DFT results

F$_{8}$GeSn (C2/m, no. 12), uniaxial strain ε = -1% along [010]
functional: PBE0@PBE
calculated smallest valence-to-conduction band gap at the same k-point: 6.778 eV

GaN$_{6}$Sc$_{4}$Y (P4mm, no. 99), [001] axis strained by +2%, remaining dimensions unchanged
functional: PBEsol
remark: doubtful: the gap is so narrow that the bands may be crossed or inverted
calculated smallest valence-to-conduction band gap at the same k-point: 0.038 eV

3R-MoS2 (R3m), -2% biaxial strain in the (0001) plane
functional: HSE06@PBE
calculated smallest valence-to-conduction band gap at the same k-point: 2.706 eV

CsF$_{3}$Tl (Fm$\bar{3}$m, no. 225), -2% isotropic strain within the (001) plane
functional: HSE06@PBE
calculated smallest valence-to-conduction band gap at the same k-point: 3.138 eV

AlO$_{3}$Y (R32, no. 155)
functional: HSE06
calculated smallest valence-to-conduction band gap at the same k-point: 6.045 eV

GeIn$_{2}$MgO$_{6}$ (P$\bar{6}$m2, no. 187), external pressure of 16 GPa
functional: PBE
calculated smallest valence-to-conduction band gap at the same k-point: 0.448 eV

AlO$_{4}$Ta (Pnc2, no. 30)
functional: HSE06@PBE
calculated smallest valence-to-conduction band gap at the same k-point: 5.859 eV

Br$_{6}$NaTlZn$_{2}$ (Pmm2, no. 25), external pressure of 5 GPa
functional: PBEsol
calculated smallest valence-to-conduction band gap at the same k-point: 2.793 eV

As$_{2}$Cu$_{3}$I$_{2}$Ta (Cmm2, no. 35), +0.75% isotropic strain within the (010) plane
functional: HSE06
calculated smallest valence-to-conduction band gap at the same k-point: 1.571 eV

Ge$_{2}$PbSe$_{3}$ (P$\bar{3}$m1, no. 164), +1.6% equibiaxial strain in (0001), other strain components zero
functional: PBE
remark: doubtful: the gap is so narrow that the bands may be crossed or inverted
calculated smallest valence-to-conduction band gap at the same k-point: 0.171 eV

Ga$_{4}$SSe$_{2}$Te (P3m1, no. 156), uniaxial strain ε = +0.5% along [11$\bar{2}$0]
functional: PBE0@PBE
calculated smallest valence-to-conduction band gap at the same k-point: 1.663 eV

AlBGaN$_{3}$ (P3m1, no. 156), external pressure of 4 GPa
functional: HSE06@PBE
calculated smallest valence-to-conduction band gap at the same k-point: 4.670 eV

Bi$_{2}$O$_{2}$Se (I4/mmm, no. 139)
functional: HSE06@PBE
calculated smallest valence-to-conduction band gap at the same k-point: 2.251 eV

NbO$_{5}$V (Cm, no. 8)
functional: GW (G₀W₀@PBE)
calculated smallest valence-to-conduction band gap at the same k-point: 3.584 eV

HgMgSeTe (R3m, no. 160)
functional: LAK
calculated smallest valence-to-conduction band gap at the same k-point: 0.641 eV

GaInN$_{2}$ (Pmn2$_{1}$, no. 31), -2% isotropic strain within the (001) plane
functional: PBE0@PBE
calculated smallest valence-to-conduction band gap at the same k-point: 2.010 eV
lab value: In0.5Ga0.5N (alloy, wurtzite, P63mc): band gap = 1.75 eV (film, 295 K, optical absorption)